DFT results

crystal  symmetry  system  observed  functional  remark  volume [Å³/atom]
Mo2SSe3  Imm2  -1% biaxial strain in the (010) plane  -  GFN1-xTB (tight binding)  doubtful: it relaxed to a cell whose proportions differ from the given one's by over 8%  19.3
orthorhombic Ta2O5  Pmmn  -0.5% (001) biaxial strain  unstrained Ta2O5 (Pmmm): volume 12.73 Å³/atom (diffraction)  PBE  -  14.1
rhombohedral ScBi2GaO6  R-3  -3% (0001) biaxial strain  -  PBEsol  -  12.1
monoclinic BiAsSb6Se12  Pm  -1% (001) biaxial strain  -  PET-OMAD-S+D3(BJ) (machine-learned potential)  -  24.4